Computed values

MACE-MPA-0 (machine-learned potential) gives CoFe3 (P4/mmm) a lowest zone-center optical phonon frequency (negative if imaginary) of 174.8 cm^-1. MACE-MPA-0 (machine-learned potential) gives monoclinic AuCuMn2Sb2 (Cm) a bulk modulus B of 63 GPa. PBEsol gives monoclinic ordered PtGe0.5Si0.5 (P2_1/m) (-0.5% biaxial strain parallel to (001)) a volume of 15.4 Å^3/atom. PBEsol gives rhombohedral AlBi2FeO6 (R3) a formation energy per atom of -1.72 eV/atom. PBE predicts that orthorhombic TiV3O8 (Cmmm) has a unit-cell edge length a of 6.494 Å, a lattice constant b of 6.527 Å, a c-axis lattice parameter of 5.758 Å, a mass density of 4.473 g/cc and an average nearest-neighbor distance of 1.923 Å. PET-OMat-S (machine-learned potential) gives monoclinic Ta5NbN6 (Cm) (+1% biaxial strain parallel to (010)) a volume of 11.8 Å^3/atom. PBEsol predicts that rhombohedral Os2CdZn4Ga (R-3m) (under 4 GPa) has a computed VBM–CBM gap of 0.00 eV. PBE gives GaN (-1.2% biaxial strain parallel to (11-20)) (remark: without LO-TO splitting) a highest-frequency Γ mode without LO–TO splitting of 671 cm^-1. In experiments on unstrained GaN (P63mc), the highest zone-centre phonon is 692 cm⁻¹ (300 K, inelastic x-ray scattering). LDA gives monoclinic ordered GeSe0.8Te0.2 (C2/m) (under 1 GPa) a volume of 22.1 Å^3/atom. vdW-DF-C09 predicts that a sheet of WSSe (+4% uniaxial strain along a shortest lattice vector) has a strain energy of 17.59 meV/atom and a uniaxial stress (tension positive) of 4.488 N/m. WC predicts that CoPdB (Fmmm) (on the lattice of CoNiB) has a near-Fermi-level density of states (DOS, window half-width ≈ 0.2 eV) of 0.607 states/eV per atom, a degree of spin polarisation around EF of -9.64 % and a largest atomic spin magnetic moment of 0.422 μB. PBE predicts that PbHgSeTe (R3m) (remark: doubtful) has a near-Fermi-level density of states (DOS, window half-width ≈ 0.2 eV) of 0.218 states/eV per atom. PBEsol gives tetragonal Sc2O2Se (I4/mmm) (under 9 GPa) a volume of 13.4 Å^3/atom. PW91 gives Li2TiWO6 (R3) a directionally averaged hole effective mass (harmonic mean) of 1.862 m_0, a Voigt–Reuss–Hill shear modulus of 45.71 GPa, an aggregate Young's modulus Y (VRH) of 116.7 GPa, an elastic stiffness constant C11 of 220.4 GPa and an elastic stiffness constant C12 of 95.88 GPa. PET-MAD-S 1.6 (machine-learned potential) predicts that rhombohedral YGaN2 (R-3m) has a lowest zone-center optical phonon frequency (negative if imaginary) of 95.01 cm^-1. r2SCAN gives rutile (TiO2) (remark: doubtful: it includes the strain energy of another functional's geometry) a formation energy per atom of -3.33 eV/atom. In experiments on TiO2 (P42/mnm), the formation enthalpy is -944 kJ/mol (rutile, 298 K). PBEsol predicts that monoclinic Sn3GeSi2N8 (Pm) (-3.6% biaxial strain parallel to (001)) has a unit-cell edge length a of 7.696 Å, a lattice constant b of 3.077 Å, a c-axis lattice parameter of 8.226 Å, a mass density of 5.602 g/cc, an average nearest-neighbor distance of 1.854 Å and a shortest Sn–X distance (X in the first shell) of 1.970 Å. PBEsol gives orthorhombic CuAlSiO4 (I2_12_12_1) (under 3 GPa) a volume of 10.6 Å^3/atom. r2SCAN gives monoclinic SnWO5 (Cc) (uniaxial strain ε = -2% along [010]) (remark: doubtful) a directionally averaged hole effective mass (harmonic mean) of 7.382 m_0. WC predicts that trigonal In2AlP2As (P3m1) has a directionally averaged hole effective mass (harmonic mean) of 0.132 m_0. PBEsol gives orthorhombic Ca2CdZnO4 (Pmm2) a directionally averaged hole effective mass (harmonic mean) of 1.054 m_0. LDA predicts that Y2CH2 (I-4m2) has an electron band mass of 1.68 m_0. LDA gives L12 Pt3Sn a volume of 15.7 Å^3/atom. In experiments on it, the volume is 16.00 Å³/atom (diffraction). HSE06+D3(BJ)-ATM predicts that monoclinic ZrTiN2O (Cc) has a computed minimum direct energy gap of 2.974 eV.